Calculations on TiMo2 (space group Cmmm, #65) with HSE06 (remark: without LO-TO splitting) yield a highest optical phonon frequency at Γ of 279 cm-1.
Calculations on KTl2InBr4 (space group P2/m, #10) (-0.8% biaxial strain parallel to (100)) with PBEsol (remark: without LO-TO splitting) yield a highest optical phonon frequency at Γ of 120 cm-1.
With SevenNet-l3i5 (machine-learned potential), we obtain for NbRuPtAl (space group I-4m2, #119) (remark: without LO-TO splitting) a highest optical phonon frequency at Γ of 267 cm-1.
With r²SCAN+D3(BJ), we obtain for PtTiNb2S8 (space group P3m1) (+2.4% biaxial strain in the (0001) plane) (remark: without LO-TO splitting) a highest optical phonon frequency at Γ of 383 cm-1.
Calculations on Zr5W (space group C2/m, #12) with PBEsol (remark: without LO-TO splitting) yield a highest optical phonon frequency at Γ of 198 cm-1.
Calculations on Fe2O5 (space group C2/m, #12) with PBEsol (remark: not the ground state; without LO-TO splitting) yield a highest optical phonon frequency at Γ of 764 cm-1.
With r2SCAN, we obtain for Pd2Ni (space group I4/mmm, #139) (+2% uniaxial deformation along [001]) (remark: without LO-TO splitting) a highest optical phonon frequency at Γ of 233 cm-1.
With HSE06, we obtain for Ga4BAs5 (space group I-4m2) (+2% uniaxial strain along [100]) (remark: without LO-TO splitting) a highest optical phonon frequency at Γ of 583 cm-1.
Calculations on ordered Sn0.25Ge0.75 (space group I-42d, #122) with PBEsol (remark: without LO-TO splitting) yield a highest optical phonon frequency at Γ of 270 cm-1.
Calculations on LaAuZnP2 (space group P3m1, #156) with PET-OMat-S (machine-learned potential) (remark: without LO-TO splitting) yield a highest optical phonon frequency at Γ of 261 cm-1.
Calculations on Ge3Si5 (space group R3m) (+1.6% uniaxial strain along [0001], other dimensions held) with HSE12s (remark: without LO-TO splitting) yield a highest optical phonon frequency at Γ of 502 cm-1.
Calculations on ordered Al0.8Ga0.2P0.8As0.2 (space group Imm2, #44) with GFN1-xTB (tight binding) (remark: without LO-TO splitting) yield a highest optical phonon frequency at Γ of 413 cm-1.
Calculations on CsSnCl3 (space group I4/mcm) with HSE06 (remark: without LO-TO splitting) yield a highest optical phonon frequency at Γ of 237 cm-1.
With r2SCAN, we obtain for Ag2Cu2TiTe4 (space group I-42m, #121) (-1.5% biaxial strain parallel to (001)) (remark: without LO-TO splitting) a highest optical phonon frequency at Γ of 277 cm-1.
Calculations on KRuSe2 (space group R3m, #160) with r2SCAN (remark: without LO-TO splitting) yield a highest optical phonon frequency at Γ of 220 cm-1.
Calculations on Heusler TaCo2Al (-1.5% biaxial strain parallel to (001)) with HSE06 (remark: without LO-TO splitting) yield a highest optical phonon frequency at Γ of 333 cm-1.
Calculations on ordered Ga0.5Al0.5As0.5Sb0.5 (space group P3m1, #156) with PBEsol (remark: without LO-TO splitting) yield a highest optical phonon frequency at Γ of 323 cm-1.
With LDA, we obtain for Zr2MoAu (space group Fm-3m, #225) (constrained to the Ti2MoAu lattice) (remark: without LO-TO splitting) a highest optical phonon frequency at Γ of 250 cm-1.
Calculations on CdTe (space group P6_3/mmc, #194) with PBEsol (remark: without LO-TO splitting) yield a highest optical phonon frequency at Γ of 124 cm-1. As measured, CdTe (F-43m) has a highest zone-centre phonon of 141 cm⁻¹ (Raman scattering).
Calculations on ordered Mg0.25Zn0.25Cd0.25Hg0.25Se (space group I-4, #82) with PBEsol (remark: without LO-TO splitting) yield a highest optical phonon frequency at Γ of 273 cm-1.
Calculations on ordered Mg0.25Cd0.75Se0.75Te0.25 (space group P3m1, #156) (constrained to the MgZn3Se3Te lattice) with r2SCAN (remark: without LO-TO splitting) yield a highest optical phonon frequency at Γ of 346 cm-1.
Calculations on ZrTiSi (space group I4/mmm) (-1.2% biaxial strain in the (001) plane) with r2SCAN (remark: without LO-TO splitting) yield a highest optical phonon frequency at Γ of 351 cm-1.
Calculations on ordered Ge0.75Sn0.25O2 (space group P2/m, #10) with r2SCAN (remark: without LO-TO splitting) yield a highest optical phonon frequency at Γ of 830 cm-1.
Calculations on Rh5Cd (space group P4/mmm) (+2.4% uniaxial strain along [110], other dimensions held) with PET-OMAD-S (machine-learned potential) (remark: without LO-TO splitting) yield a highest optical phonon frequency at Γ of 226 cm-1.
Calculations on BeZn4S4Se (space group R3m, #160) with PET-OMAD-S+D3(BJ) (machine-learned potential) (remark: without LO-TO splitting) yield a highest optical phonon frequency at Γ of 597 cm-1.
With SG4, we obtain for HfNi2Si2 (space group I4/mmm, #139) (remark: without LO-TO splitting) a highest optical phonon frequency at Γ of 523 cm-1.
Calculations on La2NiZn (space group Amm2, #38) (+3% biaxial strain parallel to (001)) with PET-OMat-S (machine-learned potential) (remark: without LO-TO splitting) yield a highest optical phonon frequency at Γ of 154 cm-1.
Calculations on Ga3TeSe2 (space group Cm, #8) (-0.5% biaxial strain parallel to (001)) with r²SCAN+D3(BJ) (remark: without LO-TO splitting) yield a highest optical phonon frequency at Γ of 303 cm-1.
With HISS, we obtain for La3RuZn2 (space group P4/mmm, #123) (-0.8% biaxial strain parallel to (001)) (remark: without LO-TO splitting) a highest optical phonon frequency at Γ of 144 cm-1.
Calculations on ordered ZnSi0.5Ge0.5Se3 (space group R3, #146) (+1.5% uniaxial deformation along [0001]) with rVV10 (remark: without LO-TO splitting) yield a highest optical phonon frequency at Γ of 319 cm-1.
With PBEsol, we obtain for SiO2 (space group Cc, #9) (remark: without LO-TO splitting) a highest optical phonon frequency at Γ of 1224 cm-1. Experiment gives SiO2 (rutile (stishovite), P42/mnm) a highest zone-centre phonon of 967 cm⁻¹ (Raman scattering).
With r2SCAN, we obtain for Pt2Fe7 (space group P-31m, #162) (remark: doubtful: the cells may be in different spin or electronic states, so their differences needn't come from the stated change; without LO-TO splitting) a highest optical phonon frequency at Γ of 300 cm-1.